{"formula": "iron arsenide (Fe2As)", "sg": "P4/nmm, no. 129", "xc": "rVV10, Reuss's bound, as under hydrostatic pressure", "B0 [GPa]": 127, "lab value": "bulk modulus 168.6 GPa (high-pressure synchrotron X-ray diffraction)"}
{"formula": "vanadium oxide (V6O13)", "sg": "C2/m, no. 12", "xc": "r2SCAN+D4", "B0 [GPa]": 188}
{"formula": "Ni", "xc": "AM05", "B0 [GPa]": 230, "lab value": "bulk modulus 177.3 GPa (fcc)"}
{"formula": "Ni-Sn compound Ni3Sn4", "sg": "C2/m, no. 12", "xc": "B3LYP", "B0 [GPa]": 92}
{"formula": "cubic Cs2AgBiCl6", "xc": "r2SCAN+D3", "B0 [GPa]": 30}
{"formula": "hexagonal ReB2", "sg": "P63/mmc, no. 194", "xc": "PET-OMat, Reuss's bound at 300 K, on a structure that the potential relaxed and DFT didn't", "B0 [GPa]": 329, "lab value": "bulk modulus 383 GPa (hexagonal ReB2 type, 295 K, resonant ultrasound spectroscopy)"}
{"formula": "nickel silicide (Ni2Si)", "sg": "Pnma, no. 62", "xc": "HSEsol", "B0 [GPa]": 217, "lab value": "bulk modulus 147 GPa (Pbnm, third-order Birch-Murnaghan fit to 75 GPa, X-ray diffraction)"}
{"formula": "chalcopyrite CdGeAs2", "sg": "I-42d", "xc": "vdW-DF3-opt2", "B0 [GPa]": 56, "lab value": "bulk modulus 69.7 GPa"}
{"formula": "layered LiCoO2", "sg": "R-3m, no. 166", "xc": "r2SCAN, Reuss's bound, as under hydrostatic pressure", "B0 [GPa]": 162, "lab value": "bulk modulus 141 GPa (layered rhombohedral (O3), powder, 300 K, high-pressure synchrotron XRD)"}
{"formula": "BaTiSi3O9", "sg": "P-6c2", "xc": "AM05", "B0 [GPa]": 111, "lab value": "bulk modulus 117.9 GPa (benitoite, low-pressure hexagonal, single crystal, single-crystal X-ray diffraction compression)"}
{"formula": "gamma-CuI", "sg": "F-43m", "xc": "BLYP", "B0 [GPa]": 30, "lab value": "bulk modulus 36.6 GPa (powder, high-pressure neutron diffraction)"}
{"formula": "spinel ZnGa2O4", "sg": "Fd-3m", "case": "on the r2SCAN structure", "xc": "RPA", "B0 [GPa]": 193, "lab value": "bulk modulus 233 GPa (spinel)"}
{"formula": "perovskite KZnF3", "xc": "r2SCANh", "B0 [GPa]": 86, "lab value": "bulk modulus 77.6 GPa (from measured elastic constants)"}
{"formula": "szomolnokite (FeSO4·H2O)", "sg": "C2/c", "xc": "DFT (LDA)", "B0 [GPa]": 66, "lab value": "bulk modulus 45 GPa (high-pressure diffraction)"}
{"formula": "Mg10Si3O14(OH)4", "sg": "Pnn2", "xc": "optB86b-vdW", "B0 [GPa]": 143, "lab value": "Mg10Si3O14(OH)4 (superhydrous phase B, Pnnm): bulk modulus 142.6 GPa (300 K, pressure derivative 5.8, quartz pressure standard, diamond anvil cell compression)"}
{"formula": "paraelectric SbSI", "sg": "Pnma, no. 62", "xc": "revPBE+D3, Reuss's bound, as under hydrostatic pressure", "B0 [GPa]": 26}
{"formula": "zinc selenide (ZnSe)", "xc": "revPBE", "B0 [GPa]": 52, "lab value": "bulk modulus 59 GPa (polycrystal, 298 K)"}
{"formula": "reedmergnerite (NaSi3BO8)", "xc": "PBE0", "B0 [GPa]": 73, "lab value": "bulk modulus 68.7 GPa (triclinic feldspar, B ordered in T1o, high-pressure powder X-ray diffraction)"}
{"formula": "manganese oxide (Mn3O4)", "sg": "I41/amd, no. 141", "xc": "HSEsol", "B0 [GPa]": 154, "lab value": "bulk modulus 132.6 GPa (synchrotron X-ray diffraction to 7.2 GPa)"}
{"formula": "bismuthinite (Bi2S3)", "xc": "rev-vdW-DF2, under hydrostatic pressure", "B0 [GPa]": 35, "lab value": "bulk modulus 36.6 GPa"}
{"formula": "åkermanite (Ca2MgSi2O7)", "xc": "optB86b-vdW", "B0 [GPa]": 93, "lab value": "bulk modulus 99 GPa (powder, synchrotron X-ray diffraction below about 1.7 GPa)"}
{"formula": "C16 Zr2Ni", "xc": "BLYP", "B0 [GPa]": 111, "lab value": "bulk modulus 119 GPa (CuAl2 type (C16), extrapolated to 0 K)"}
{"formula": "K2Mg(CO3)2", "sg": "R-3m", "xc": "r2SCAN, Reuss's bound at 300 K", "B0 [GPa]": 48, "lab value": "bulk modulus 57 GPa (single crystal, synchrotron single-crystal XRD in a diamond-anvil cell)"}
{"formula": "CsSCN", "sg": "Pnma, no. 62", "xc": "r2SCAN+rVV10, Reuss's bound at 300 K", "B0 [GPa]": 13, "lab value": "bulk modulus 13.2 GPa (adiabatic)"}